Calculations on Mg₂GeSiN₄ [Pmn2₁] with HSE yield a calculated band gap of 3.97 eV.
Calculations on Ag₈BiGa₇Te₈S₈ [P1] with HSEsol yield a volume of 25.5 Å³/atom.
Calculations on TaV2W2Si10 [I4/mmm] with r²SCAN yield a shear modulus of 177 GPa and a Young's modulus of 414 GPa.
Calculations on the (1 1 0) face of ScZr₂Si₂ [P4/mbm] with r2SCAN+rVV10 yield a surface energy of 2.18 J/m2.
With HSE06 (on a learned potential's structures, which DFT didn't relax again where its forces were small, with any size correction from that potential's own relaxations, and in HSE06's lattice), we obtain for LN-type zinc tin trioxide a migration barrier for interstitial H along the easiest path, by HSE06 of 0.851 eV.
With GGA-PBEsol, we obtain for the (101̄1) face of SrCu₄As₂ [R3̄m] a surface energy of 0.91 J/m2.
When CdS (F-43m) is measured, the volume is 24.81 Å³/atom (diffraction). With r2SCAN+rVV10, we obtain for CdS [P63mc] a volume of 25.0 Å³/atom.
When Pd3Pb (Pm-3m) is measured, the volume is 16.16 Å³/atom (diffraction) and the formation enthalpy is -118.4 kJ/mol (high-temperature direct synthesis calorimetry). With GGA-PBEsol, we obtain for Cu3Au-type Pd₃Pb (compare: elements) a volume in PBEsol of 16.45 Å³ per atom and a formation energy in PBEsol of -0.304 eV per atom.
As measured, SnO2 (P42/mnm) has an ionisation energy of 7.9 eV (valence band maximum relative to vacuum). With r²SCAN, we obtain for the (2 0 1) face of rutile tin(IV) oxide [P4₂/mnm] an ionization energy of 7.19 eV.
Calculations on Sb₇O₆F₉ [Aem2] with r²SCAN yield a net moment of 0.00 μB/atom.
Calculations on LiCuO [I4/mmm] with an optimally tuned hybrid (PBE-based) yield a tuned share of exact exchange at short range of 25.3 % and a spread of the Wannier function that it's tuned on of 1.04 Å².
Calculations on Pb2O3 [P21/c] with HSE yield a calculated least direct gap of 2.18 eV.
Calculations on the (1 0 1) face of Hf₄BN₂ [C2/m] with r²SCAN yield a surface energy of 1.92 J/m2.
Calculations on Tl₂Sn₂S₅ [C2/c] with r2SCAN+rVV10 yield a net moment of 0.00 μB/atom.
Calculations on Hf₃Se₂ [I4/mmm] with r2SCAN+D4 yield a shear modulus of 46 GPa and a Young's modulus of 110 GPa.
With r²SCAN, we obtain for the (1 2 3) face of TiTa₆W₅ [Immm] a surface energy of 2.91 J/m2.
Calculations on LiHoGe [P-62m] with r²SCAN yield a density of 6.78 g/cm³, an energy above competing phases of -87 meV/atom and a states at Fermi level of 0.04 per eV per atom.
With r²SCAN, we obtain for the (1 0 0) face of Sc₆Ni₂Ge [Immm] (no spin) a work function of 2.89 eV.
Calculations on paramontroseite VO2 [Pnma] with r²SCAN yield a shear modulus of 59 GPa and a Young's modulus of 145 GPa.
With a Pourbaix diagram (r2SCAN+U, with tabulated energies of ions and oxides), we obtain for ilmenite-type CuVO₃ [R3̄] (pH: 7) a driving force to decompose in water at pH 7 and 1.23 V of 0.19 eV per atom, a share of its atoms other than O and H that dissolve or leave as gas at pH 7 and 1.23 V of 17 % and a volume of the solids with oxygen that it turns into at pH 7 and 1.23 V, over its own of 1.5.
Calculations on the (1 1 0) face of chalcopyrite lithium gallium ditelluride [I4̄2d] with r²SCAN (remark: on (110), C next to Ga, H to Te) yield an energy of CH4's fragments side by side in r2SCAN of 0.74 eV.
With r²SCAN, we obtain for Ta₃Ga₂N [P4₁32] a calculated band gap of 0.00 eV.
Calculations on the (1 1 4) face of Be₄Te₃Se [P4̄m2] with r2SCAN+rVV10 yield a surface energy of 0.57 J/m2.
Calculations on vanadium digermanide [P6₂22] with r²SCAN yield a density of 7.52 g/cm³, an energy above competing phases of 95 meV/atom, a cohesive energy of 4.27 eV/atom and a states at Fermi level of 0.38 per eV per atom.